Simulation summary

Within PET-OMAD-S (machine-learned potential), KSrBr3 [P4/mbm, no. 127] (in the unit cell of KSrCl3) is found to have an elastic constant C44 of 4.58 GPa and a Poisson's ratio (Hill average) of 0.406.

RuNi3Si2 [P-3m1] was studied in SevenNet-0 (machine-learned potential), where its elastic constant C44 equals 47.66 GPa.

Mg2PCl [P3m1] was studied in PET-MAD-S 1.6 (machine-learned potential), where its elastic constant C44 equals 11.38 GPa, its Poisson's ratio (Hill average) equals 0.326, its longitudinal speed of sound in a polycrystal equals 6.085 km/s, its transverse speed of sound in a polycrystal equals 3.092 km/s and its elastic Debye temperature equals 371.1 K.

Within MACE-MPA-0 (machine-learned potential), Ag2MnSnS4 [I-42m, no. 121] is found to have an elastic constant C44 of 19.43 GPa, a Poisson's ratio (Hill average) of 0.384, a longitudinal speed of sound in a polycrystal of 3.924 km/s, a transverse speed of sound in a polycrystal of 1.704 km/s and an elastic Debye temperature of 198.9 K.

Within MACE-MPA-0 (machine-learned potential), Ag2Ga3 [P-3m1] is found to have an elastic constant C44 of 4.14 GPa, a Poisson's ratio (Hill average) of 0.459, a longitudinal speed of sound in a polycrystal of 2.999 km/s, a transverse speed of sound in a polycrystal of 0.827 km/s and an elastic Debye temperature of 104.1 K.

Within MACE-MPA-0 (machine-learned potential), InBP2 [P3m1, no. 156] is found to have an elastic constant C44 of 21.78 GPa, a Poisson's ratio (Hill average) of 0.350, a Vickers hardness (empirical estimate) of 3.540 GPa, a longitudinal speed of sound in a polycrystal of 4.886 km/s, a transverse speed of sound in a polycrystal of 2.346 km/s and an elastic Debye temperature of 298.1 K.

CdZnO2 [P3m1, no. 156] was studied in GGA-PBEsol (remark: doubtful), where its elastic constant C44 equals 17.69 GPa, its Poisson's ratio (Hill average) equals 0.405, its longitudinal speed of sound in a polycrystal equals 4.874 km/s, its transverse speed of sound in a polycrystal equals 1.952 km/s and its elastic Debye temperature equals 273.9 K.

Within rigid-ion Morse (force field), geikielite (MgTiO3) [R-3, no. 148] is found to have an elastic constant C44 of 56.78 GPa, a Poisson's ratio (Hill average) of 0.293, a longitudinal speed of sound in a polycrystal of 8.458 km/s, a transverse speed of sound in a polycrystal of 4.574 km/s and an elastic Debye temperature of 692.5 K. When it is measured, the longitudinal speed of sound is 8.38 km/s (ilmenite structure, polycrystal), the transverse speed of sound is 4.49 km/s (ilmenite structure, polycrystal) and the Debye temperature is 687 K (from elastic constants, from the density and sound velocities measured by Liebermann).

Within GGA-PBEsol, fcc Pt is found to have an elastic constant C44 of 80.26 GPa, a Poisson's ratio (Hill average) of 0.392, a longitudinal speed of sound in a polycrystal of 4.201 km/s, a transverse speed of sound in a polycrystal of 1.771 km/s and an elastic Debye temperature of 241.7 K. Experiment gives it a C44 of 76 GPa (fcc), a Poisson's ratio of 0.38 (293 K), a longitudinal speed of sound of 3.96 km/s (298 K), a transverse speed of sound of 1730 m/s (293 K) and a Debye temperature of 240 K (compiled low-temperature limit).

BaSr2Ru3O9 [P4/mmm] was studied in MACE-MPA-0 (machine-learned potential), where its elastic constant C44 equals 66.16 GPa.

Within GGA-PBE, YIn2AlN4 [I4/mmm, no. 139] is found to have an elastic constant C44 of 135.1 GPa.

Within MACE-MPA-0 (machine-learned potential), HfNbNi6 [P-6m2, no. 187] is found to have an elastic constant C44 of 77.66 GPa, a Poisson's ratio (Hill average) of 0.312, a longitudinal speed of sound in a polycrystal of 5.617 km/s, a transverse speed of sound in a polycrystal of 2.936 km/s and an elastic Debye temperature of 419.4 K.